DFT results

Mn2FeAl (Imm2) | r²SCAN | net magnetization 0.00 μB/atom
boron sulfide (B₂S₃) (P1), start: HSE06 | GW (G₀W₀@HSE06) | theoretical bandgap energy 5.57 eV [lab value: B2S3 (phase not stated): band gap = 3.7 eV]
WFeB (Pnma) | r²SCAN | largest site-resolved magnetic moment 2.00 μ_B | magnetisation μ0M 0.00 T | abs(P(EF)) 0.00 % | energy change from FM to the most stable non-FM ordering -65 meV per magnetic atom [lab value: ordered moment = 0.8 μB (for Fe, 8 K, neutron powder diffraction)]
Sr₂In₃N₂ (P2₁/m) | r²SCAN | ΔHf -0.54 eV atom⁻¹
Sr₇LaTi₆V₂N₁₆ (P4mm) | r²SCAN | shear elastic modulus 44 GPa | Young's modulus E 118 GPa
Y₂CuO₄ (P2₁/c) | HSE06 | ΔHf -2.83 eV atom⁻¹
sodium hexafluorophosphate (NaPF₆) (Fm3̄m) | r²SCAN | shear elastic modulus 11 GPa | Young's modulus E 29 GPa
BaCrNb₄O₈ (P4/m) | r²SCAN | atomic volume 12.5 Å^3/atom
BaNi₂Fe₂N₄ (Pm) | r²SCAN | net magnetization 0.06 μB/atom
Y₃Si (Cmcm) | r²SCAN | atomic volume 28.3 Å^3/atom
aluminum fluoride (AlF₃) (P6₃22) | DD-r²SCANH | lowest direct band-to-band transition energy minus band gap in DD-r2SCANH 0.01 eV
Al₂HfN₃ (P6₃mc) | r²SCAN | ΔHf -1.43 eV atom⁻¹